DFT results

Ba2Fe2Rh2As3P (C2); HSE06; calculated band gap: 0.00 eV
Ag5BrI4 (I4/mmm), -2% equibiaxial strain in (110); HSE06; calculated band gap: 1.74 eV
AlP (P42/mnm), +1.5% equibiaxial strain in (100); LDA (remark: without LO-TO splitting); highest zone-center phonon frequency: 456 cm⁻¹
AgAlSiSe4 (I-4); HSE06+BSE; refractive index at 589 nm with excitons: 2.823
HfCo2Si2 (I4/mmm); HSE06 (remark: doubtful: it includes the strain energy of another functional's geometry); formation energy: -0.62 eV per atom
NiPdAg2O4 (P2/m); r2SCAN; density: 7.365 g/cm³; mean distance to the nearest neighbour: 1.981 Å; lattice constant a: 6.121 Å; lattice constant b: 2.875 Å; lattice constant c: 6.306 Å; β of the conventional cell: 115.4 °
Lu4PAsBiSb (P2/m); PBEsol; elastic Debye temperature: 249.2 K
BaSrZn4 (Imm2); r2SCAN; formation energy: -0.21 eV per atom
CsCl-type RhAl, -2% equibiaxial strain in (110); HSE03; volume: 12.8 Å³ per atom
Mg6S2Te3Se (P1); r2SCAN (remark: without LO-TO splitting); highest zone-center phonon frequency: 327 cm⁻¹
HfO2 (Pa-3), keeping the RuO2 lattice; PBEsol; lowest optical phonon at the zone centre (negative if imaginary): -245.5 cm⁻¹
CaMgSbH (P4/nmm); LDA+SOC; formation energy: -0.72 eV per atom
ZnSc3Ru2 (P4/mmm); vdW-DF2 (remark: without LO-TO splitting); highest zone-center phonon frequency: 276 cm⁻¹
SrMg2As2 (P-3m1); LDA; calculated band gap: 1.17 eV
Ta2V (P4/nmm); r2SCAN; volume: 16.6 Å³ per atom
NaO (P63/mmc); r2SCAN; density: 2.654 g/cm³; mean distance to the nearest neighbour: 1.963 Å; lattice constant a: 3.680 Å; lattice constant c: 8.321 Å; mean distance from the Na site to its 6 nearest neighbours: 2.378 Å [measured: NaO (hexagonal, P-62m): density 2.6 g/cm³]
Ti5Ge (Cmmm); HSE06; density of states within about 0.2 eV of the Fermi level: 0.531 states/eV per atom
Hg2Zn4TeSSe4 (C2); PET-OMat-S+D3(BJ) (machine-learned potential); formation energy: -0.46 eV per atom
NaLiSe (P42/mmc); TPSS; calculated smallest direct gap: 2.663 eV
delta′-NbN (P63/mmc); CHGNet 0.3.0 (machine-learned potential); volume: 10.9 Å³ per atom [measured: volume 10.55 Å³/atom (diffraction)]
Lu2Pd2Ge (Immm); PBEsol; calculated band gap: 0.00 eV
MgCd2Hg2S5 (Imm2); PBEsol; mean electron effective mass: 0.09 electron masses
orthorhombic tridymite (SiO2) (C2221), uniaxial [100] strain of +0.8%; HSE06; calculated band gap: 7.35 eV [measured: unstrained SiO2 (amorphous): band gap 8.9 eV (approximate)]
Hf2Nb2Al3 (P6/mmm); PET-OMat-S (machine-learned potential); formation energy: -0.23 eV per atom